Task: estimate the PET-OMAD-S (machine-learned potential) result for Zn6SSe5 (space group Cm, #8).
Answer: volume 21.8 Å³/atom

Q: What does PBEsol give for ordered Ga0.5Al0.5P (space group Cm, #8) (Cm-type order, 56% pairs of dissimilar atoms)?
A: The volume is 20.3 Å³/atom.

As measured, K2Se (Fm-3m) has a volume of 37.69 Å³/atom (diffraction).
Task: estimate the PBEsol result for antifluorite potassium selenide.
Answer: volume 36.9 Å³/atom

Task: estimate the PBE result for DyBi2O4F (space group P4/mmm, #123).
Answer: volume 16.0 Å³/atom

Task: estimate the PBE result for KLiHfN2 (space group P-4m2, #115).
Answer: volume 17.5 Å³/atom

Task: estimate the SevenNet-0+D3(BJ) (machine-learned potential) result for CuAuClI (space group Pmm2, #25).
Answer: volume 22.9 Å³/atom

Task: estimate the SevenNet-l3i5 (machine-learned potential) result for ordered K0.5Li0.5TaO3 (space group R3, #146) ((0001) in-plane biaxial strain of +0.75%) (remark: doubtful).
Answer: volume 13.0 Å³/atom

Q: What does PBEsol give for Sc2InGaO6 (space group Cm)?
A: The volume is 11.8 Å³/atom.